Simulation summary

crystal & space group & case & method & remark & calculated largest spacing between adjacent energy levels near the Fermi level [eV] & calculated HOMO-LUMO gap [eV] & observed \\
\hline
CuInSSe & R3m, no. 160 & tin dopant on an indium site, 1 out of 7 & DFT (PBE) & - & 0.248 & 0.000 & undoped CuInSSe (alloy, I-42d): band gap 1.2 eV \\
Cd4ZnTe5 & Cm & neutral Cd vacancy (site 4 of 4), 30-atom cell & DFT (r2SCAN) & - & 0.999 & 0.000 & Cd0.8Zn0.2Te (alloy, F-43m): optical gap 1.57 eV (300 K, transmission cut-on energy, optical transmission) \\
NaSb & P2$_{1}$/c, no. 14 & - & B3LYP+D3(BJ) & doubtful: the k-points may have missed a band edge, or a crossing of bands & 1.462 & 1.462 & band gap 0.82 eV \\
GeSb2S4 & R3m & - & optB88-vdW & - & 0.244 & 0.244 & - \\
AlGaO$_{3}$ & R32, no. 155 & neutral aluminum vacancy, cell size N$_{atoms}$ = 40 & DFT (PBEsol) & - & 3.801 & 0.000 & AlGaO3 (alloy, R-3c): band gap 6.45 eV (film, XPS energy-loss onset) \\
beta-silicon nitride & P6$_{3}$/m, no. 176 & bismuth dopant on a silicon site, 1 out of 12 & r2SCAN0 & - & 2.280 & 0.000 & undoped Si3N4 (amorphous): band gap 5.0 eV (stoichiometric) \\
In$_{2}$GaAl$_{2}$P$_{5}$ & Cm, no. 8 & neutral indium on the aluminum site (site 1 of 2), cell size N$_{atoms}$ = 30 & DFT (r2SCAN) & - & 1.517 & 1.517 & - \\
MoSSe & - & ultrathin sheet, with +1% equibiaxial strain applied in the sheet plane & HSE06@PBE & - & 2.156 & 2.156 & - \\
MgSiO3 & C2/m & - & HSE06@PBE & - & 6.314 & 6.314 & MgSiO3 (enstatite, Pbca): band gap 8.8 eV (300 K, normal-incidence specular reflectance) \\
Sc3GaN4 & R-3m & Co substituting for Ga, 1 in 4 & DFT (PBE) & - & 0.584 & 0.584 & - \\
magnesium orthogermanate & Imma, no. 74 & - & DFT (PBE) & - & 2.650 & 2.650 & Mg2GeO4 (spinel, Fd-3m): optical gap 5.1 eV (film, spectroscopic ellipsometry) \\
rutile-type zirconium dioxide & P4$_{2}$/mnm, no. 136 & at a (001) biaxial strain of +1% & hybrid DFT (HSE06) & - & 5.163 & 5.163 & unstrained ZrO2 (P21/c): band gap 5.5 eV \\